Computed values

We ran PBE+D3 on L12 AlNi3 and found that its orientation-averaged shear modulus G is 97.8 GPa, its orientation-averaged Young's modulus is 252 GPa, its isotropic Poisson ratio ν is 0.290, its single-crystal elastic constant C11 is 270 GPa, its single-crystal elastic constant C12 is 165 GPa and its single-crystal elastic constant C13 is 165 GPa. In the lab, it shows a shear modulus of 77.3 GPa (L1_2), a Young's modulus of 203.1 GPa (L1_2), a Poisson's ratio of 0.305 (cubic L12, ceramic, 300 K), a C11 of 224.3 GPa (cubic L12, single crystal) and a C12 of 149 GPa (L1_2, extrapolated to 0 K).
We ran B3LYP on A15 Mo3Si in Pm-3n and found that its orientation-averaged shear modulus G is 126 GPa, its orientation-averaged Young's modulus is 324 GPa, its isotropic Poisson ratio ν is 0.286, its single-crystal elastic constant C11 is 466 GPa, its single-crystal elastic constant C12 is 146 GPa and its single-crystal elastic constant C13 is 146 GPa. When it is measured, the Young's modulus is 295 GPa (A15) and the C11 is 505 GPa (single crystal, nanoindentation).
When tetragonal Be12Ti is calculated with GGA-PBE, the orientation-averaged shear modulus G is 134 GPa, the orientation-averaged Young's modulus is 298 GPa, the isotropic Poisson ratio ν is 0.108, the single-crystal elastic constant C11 is 353 GPa, the single-crystal elastic constant C12 is -0.9 GPa and the single-crystal elastic constant C13 is 36.0 GPa. Experiment gives it a shear modulus of 127 GPa (ceramic, ultrasonic velocity), a Young's modulus of 282 GPa (D2b) and a Poisson's ratio of 0.099 (D2b).
We ran optB86b-vdW on MnBaF4 in Cmc2_1, no. 36 and found that its orientation-averaged shear modulus G is 21.1 GPa, its orientation-averaged Young's modulus is 56.0 GPa, its isotropic Poisson ratio ν is 0.329, its single-crystal elastic constant C11 is 135 GPa, its single-crystal elastic constant C12 is 41.8 GPa and its single-crystal elastic constant C13 is 58.1 GPa.
We ran LAK on KI in Fm-3m and found that its orientation-averaged shear modulus G is 7.33 GPa, its orientation-averaged Young's modulus is 18.9 GPa, its isotropic Poisson ratio ν is 0.289, its single-crystal elastic constant C11 is 36.5 GPa, its single-crystal elastic constant C12 is 4.2 GPa and its single-crystal elastic constant C13 is 4.2 GPa. Measurements on it find a shear modulus of 5.9 GPa (298 K, Hill average of single-crystal elastic constants, ultrasonic), a Young's modulus of 14 GPa, a Poisson's ratio of 0.29 (polycrystal, 298 K), a C11 of 27.6 GPa (295 K) and a C12 of 4.3 GPa (cubic, single crystal, 298 K).
We ran RPBE on NbIr in P4/mmm and found that its orientation-averaged shear modulus G is 103 GPa, its orientation-averaged Young's modulus is 271 GPa, its isotropic Poisson ratio ν is 0.319, its single-crystal elastic constant C11 is 414 GPa, its single-crystal elastic constant C12 is 133 GPa and its single-crystal elastic constant C13 is 181 GPa. Measurements on it find a Young's modulus of 268 GPa (L1_0).
When perovskite ZnKF3 in Pm-3m, no. 221 is calculated with RPBE, the orientation-averaged shear modulus G is 29.1 GPa, the orientation-averaged Young's modulus is 75.0 GPa, the isotropic Poisson ratio ν is 0.288, the single-crystal elastic constant C11 is 94.6 GPa, the single-crystal elastic constant C12 is 41.1 GPa and the single-crystal elastic constant C13 is 41.1 GPa. Measurements on it find a shear modulus of 39.2 GPa (Voigt average of measured elastic constants), a Poisson's ratio of 0.289 (cubic perovskite, 295 K, Hill average of measured single-crystal elastic constants, ultrasonic pulse), a C11 of 134.5 GPa and a C12 of 52.7 GPa.
When akimotoite (MgSiO3) in R-3, no. 148 is calculated with HSE, the orientation-averaged shear modulus G is 133 GPa, the orientation-averaged Young's modulus is 330 GPa, the isotropic Poisson ratio ν is 0.242, the single-crystal elastic constant C11 is 468 GPa, the single-crystal elastic constant C12 is 156 GPa and the single-crystal elastic constant C13 is 80.5 GPa. Experimentally, it has a shear modulus of 132 GPa (single crystal, Brillouin spectroscopy at room conditions), a Poisson's ratio of 0.24 (akimotoite), a C11 of 472 GPa (ilmenite, single crystal), a C12 of 168 GPa (ilmenite, single crystal) and a C13 of 70 GPa (ilmenite, single crystal). Experimentally, MgSiO3 (phase not stated) has a Young's modulus of 90 GPa (ceramic).